Calculated properties

Within PET-MAD-S 1.6 (machine-learned potential), C_N (site 3 of 3) in trigonal HfTa5N6 (space group P-3m1) (substituted fraction x = 1/24) is found to have an energy of substitution of 1.18 eV.

BaNiF4 (space group Cmc21) was studied in DFT-r2SCAN, where its volume per atom equals 14.5 Å3/atom. Measurements on BaNiF4 (Cmc21) find a volume of 14.59 Å³/atom (296 K, diffraction).

Within PET-OMat-S (machine-learned potential), the (010) face of orthorhombic Zr2ZnSi (space group Amm2) (5.7-Å-thick slab) is found to have a surface energy of 1.96 J/m^2.

Within DFT-PBEsol, tetragonal Fe2Pt3Ni (space group P4/mmm) is found to have a DOS near E_F (about ±0.2 eV) of 1.062 states/eV per atom, a spin polarization near E_F of -25.98 %, a polycrystalline shear modulus in the Voigt-Reuss-Hill approximation of 106.3 GPa, a Young's modulus (Voigt–Reuss–Hill average) of 277.2 GPa, a C11 of 435.8 GPa and a C12 of 107.5 GPa.